Computed values

According to PET-MAD-S 1.6 (machine-learned potential), Al3In2P3Sb2 (space group Cm) has a formation energy of -0.38 eV/atom.
According to DFT-r2SCAN, SnC2Si5 (space group Amm2, #38) (remark: doubtful: it includes the strain energy of another functional's geometry) has a formation energy of 0.39 eV/atom.
According to DFT-r2SCAN, TlAgTe (space group Pnma, #62) (remark: doubtful: it includes the strain energy of another functional's geometry) has a formation energy of -0.26 eV/atom. When it is measured, the formation enthalpy is -63.59 kJ/mol (298 K, EMF).
At the PET-OMat-S (machine-learned potential) level, Ga5InP3As3 (space group Pm, #6) shows a formation energy of -0.34 eV/atom.
At the DFT-PBE level, SnGeSi4 (space group P-1, #2) (remark: doubtful: it includes the strain energy of another functional's geometry) shows a formation energy of 0.07 eV/atom.
At the WC level, nickel monophosphide (NiP) (space group Pbca, #61) (remark: doubtful: it includes the strain energy of another functional's geometry) shows a formation energy of -0.49 eV/atom.
At the PET-OMAD-S+D3(BJ) (machine-learned potential) level, β-Si3N4 (space group P63/m) shows a formation energy of -1.33 eV/atom. Measurements on Si3N4 (P63/m) find a formation enthalpy of -828 kJ/mol (powder, 298.15 K, fluorine combustion calorimetry).
According to DFT-PBEsol, VRuO4 (space group Cmmm, #65) has a formation energy of -1.80 eV/atom.
According to DFT-r2SCAN, MgCa3LiB3N6 (space group R-3m, #166) has a formation energy of -1.24 eV/atom.
At the DFT-PBE level, a sheet of Mo4Se4Te3S shows a formation energy of -0.48 eV/atom.
According to DFT (LDA), ScSbSe2Te (space group R3m, #160) (remark: doubtful: it includes the strain energy of another functional's geometry) has a formation energy of -0.85 eV/atom.
At the SevenNet-0 (machine-learned potential) level, CuSb4AlTe8 (space group C2/m, #12) (remark: doubtful: it includes the strain energy of another functional's geometry) shows a formation energy of -0.16 eV/atom.